rock-salt SrO (Fm-3m): theory against experiment

C44
- calculated, optB88-vdW: 53.8 GPa
- calculated, RPBE: 53.5 GPa
- calculated, DFT (PBEsol): 54.72 GPa
- calculated, HSE06+D3: 56.7 GPa
- calculated, DFT (r2SCAN): 54.83 GPa
- calculated, vdW-DF-cx: 53.1 GPa
- calculated, PBE0: 57.4 GPa
- calculated, PET-OMAD-S (machine-learned potential): 51.05 GPa
- calculated, PBE+D3(BJ): 53.73 GPa
- calculated, DFT (PBE): 54.4 GPa
- calculated, rVV10: 53.8 GPa
- calculated, hybrid DFT (HSE06): 56.62 GPa
- calculated, rigid-ion Morse (force field): 28.41 GPa
- calculated, DFT (LDA): 55.9 GPa
- expt.: 55.6 GPa (298 K)
- expt.: 56 GPa

Formation energy
- calculated, DFT (PBEsol): -2.831 eV/atom
- calculated, DFT (LDA): -3.108 eV/atom
- calculated, TM: -2.834 eV/atom
- calculated, SevenNet-l3i5 (machine-learned potential): -2.73 eV/atom
- calculated, r²SCANh: -2.969 eV/atom
- calculated, rev-vdW-DF2: -2.947 eV/atom
- calculated, PBE+D3: -2.805 eV/atom
- calculated, r²SCAN+D4: -3.017 eV/atom
- calculated, vdW-DF2: -3.132 eV/atom
- calculated, DFT (r2SCAN): -2.976 eV/atom
- calculated, RPBE: -2.562 eV/atom
- calculated, DFT (PBE): -2.719 eV/atom
- calculated, PBE0: -2.792 eV/atom
- calculated, hybrid DFT (HSE06): -2.761 eV/atom
- expt.: -141.1 kcal/mol, or -3.059 eV/atom (formation enthalpy, 298 K)
- expt.: -592 kJ/mol, or -3.07 eV/atom (formation enthalpy, 298 K)
- expt.: -592 kJ/mol, or -3.068 eV/atom (formation enthalpy, 298 K, Kubaschewski thermochemical tables)

Debye temperature
- calculated, PET-MAD-S 1.6+D3(BJ) (machine-learned potential): 445.9 K
- calculated, SevenNet-l3i5+D3(BJ) (machine-learned potential): 432.8 K
- calculated, hybrid DFT (HSE06): 439.4 K
- calculated, B3PW91: 439.1 K
- calculated, DFT (PBEsol): 439.7 K
- calculated, AM05: 433.4 K
- calculated, DFT (LDA): 454.1 K
- calculated, r²SCAN+rVV10: 448 K
- calculated, DFT (r2SCAN): 442.9 K
- calculated, PBE+D3: 433.9 K
- calculated, DFT (PBE): 426.8 K
- calculated, MACE-MPA-0+D3(BJ) (machine-learned potential): 445.5 K
- calculated, r²SCAN, from the elastic constants: 442 K
- calculated, PET-OMAD-S (machine-learned potential): 425.7 K
- expt.: 438.1 K (rock salt, 298 K, from elastic constants, Hill average of single-crystal elastic constants, ultrasonic pulse)
- expt.: 437.8 K (rock salt, 298 K, from elastic constants, Hill average of single-crystal elastic constants, ultrasonic pulse)
- expt.: 438.5 K (rock salt, 296 K, from elastic constants, Hill average of single-crystal elastic constants, ultrasonic pulse)